Simulation summary

antifluorite Cu2Se in Fm-3m by hybrid DFT (HSE06) => volume 16.5 Å³/atom; vs lab value: Cu2Se (F-43m): volume 16.60 Å³/atom (diffraction)
AgNiF3 in R-3c by DFT (r2SCAN) => largest atomic moment 1.69 μB, magnetisation 0.00 T, lead of parallel spins over the best other order -84.8 meV per magnetic atom
cubic SrTiO3 in Pm-3m by hybrid DFT (HSE06) => calculated band gap 3.34 eV; vs lab value: band gap 3.25 eV (perovskite, ellipsometry)
NdPtSb in F-43m by DFT (PBE) (remark: 4f moments left out) => net magnetic moment 0.00 μB/atom
Co₂Sr₃O₈ in R3̄m, no. 166 by r²SCAN+U => density 4.82 g/cm³
HgSrF₂ in R3̄m, no. 166 by hybrid DFT (HSE06) => calculated band gap 3.07 eV
Zn₂CaN₂ in P3̄m1, no. 164 by r²SCANh => formation energy -0.55 eV/atom
Ni₃Rb₂Se₄ in Fddd, no. 70, start: r²SCAN by G0W0@r²SCAN => least direct gap by G0W0 from r2SCAN 1.38 eV, excess of the least direct gap over the band gap by G0W0 from r2SCAN 0.10 eV
TiFeAgS₄ in Imma, no. 74 by DFT (r2SCAN) => density 4.15 g/cm³, energy above competing phases 70 meV/atom, cohesive energy 4.26 eV/atom
MoScLaO₆ in P2₁2₁2, no. 18 by hybrid DFT (HSE06) => calculated least direct gap 3.99 eV
GaVIr₂ in I4/mmm, no. 139 by DFT (r2SCAN) => volume 13.8 Å³/atom
Re₂TaB₆ in R3̄m, no. 166 by DFT (r2SCAN) => bulk modulus 329 GPa
BeBaSi in P6₃/mmc, no. 194 by DFT (r2SCAN) => volume 24.4 Å³/atom
SrHBr in P4/nmm by r²SCAN+rVV10 => calculated band gap 4.15 eV
Hf3AuO in Pm-3m by DFT (PBE) => formation energy -1.08 eV/atom
double perovskite TaCrSr₂O₆ by r²SCAN+U => net magnetic moment 0.00 μB/atom
Ni₂MgO₄ in Imma, no. 74 by DFT (r2SCAN) => density 4.95 g/cm³, energy above competing phases -15 meV/atom, cohesive energy 4.84 eV/atom
Cu₃IrH₆ in P6₃22, no. 182 by DFT (r2SCAN) => density 6.68 g/cm³, energy above competing phases 58 meV/atom, cohesive energy 3.22 eV/atom
ThSc₂SrO₆ in Pmn2₁, no. 31 by DFT (r2SCAN) => formation energy -3.78 eV/atom
europium orthoniobate in I4₁/a, no. 88 by DFT (r2SCAN) => formation energy -3.15 eV/atom
NbTa₂Br₇ in I4/mmm, no. 139, gap: HSE06 by the Bethe-Salpeter equation (on r²SCAN's bands) => binding energy of the lowest singlet exciton by the Bethe-Salpeter equation 0.452 eV, height of the lowest singlet exciton above the lowest triplet 76.0 meV
MnRb₂Br₅ in P4/mmm, no. 123 by r²SCAN+U => volume 36.2 Å³/atom
Bi₄Se₃S₃ in Pmc2₁, no. 26 by r²SCAN+D4 => net magnetic moment 0.00 μB/atom
S₃O₅F₄ in P1, no. 1 by r²SCAN+D4 => volume 15.0 Å³/atom